* AgP2Sn2 [R-3m, No. 166]: r2SCAN meta-GGA D_calc 5.93 g/cc, energy relative to the most stable decomposition products 137 meV per atom, cohesive energy 3.15 eV per atom, total DOS at the Fermi energy 0.20 per eV per atom
* Te2Tl [Immm, No. 71]: r²SCAN+rVV10 mean atomic volume 34 Å3/atom
* Be5H12K2 [P1, No. 1]: r2SCAN meta-GGA calculated band-gap energy 4.0 eV
* FeO4V [P-421m, No. 113]: PBE+U mean atomic volume 10 Å3/atom [expt.: FeO4V (Cmcm): volume = 11.86 Å³/atom (diffraction)]
* F6VZr [Fm-3m, No. 225]: r2SCAN meta-GGA formation energy from the elements -3.7 eV per atom
* BaMn2AsP [I4mm]: r2SCAN meta-GGA calculated band-gap energy 0.5 eV
* CaBeF4 [Cmcm]: DD-r²SCANH E_g^dir − E_g (DD-r2SCANH) 0.26 eV
* Br3H5NP [P-1, No. 2]: r²SCAN+D4 mean atomic volume 18 Å3/atom
* BiInS4Tl2 [C2/c, No. 15]: r²SCAN+rVV10 formation energy from the elements -0.6 eV per atom
* Cl6NbV2 [P-31c, No. 163]: r²SCAN+U+rVV10 site magnetic moment (max.) 2.44 μ_B, magnetization 0.00 T, FM stabilisation energy against the most favourable competing order -181.2 meV per magnetic atom
* ThCo2Ni3 [P6/mmm]: r2SCAN meta-GGA formation energy from the elements -0.2 eV per atom
* ordered K0.5Li1.5S [P4/nmm, No. 129]: r²SCAN+rVV10 mean atomic volume 18 Å3/atom
* LiCoBO3 [Cc]: r2SCAN meta-GGA D_calc 3.36 g/cc, energy relative to the most stable decomposition products 46 meV per atom, cohesive energy 5.56 eV per atom
* Cl4CuFe [P-42c, No. 112]: r²SCAN+U mean atomic volume 25 Å3/atom
* Ta2V3Ga [P63/mmc]: r2SCAN meta-GGA mean atomic volume 15 Å3/atom
* alpha-CsHF2 [I4/mcm]: r2SCAN meta-GGA D_calc 3.91 g/cc, cohesive energy 3.61 eV per atom [expt.: density = 3.86 g/cm³]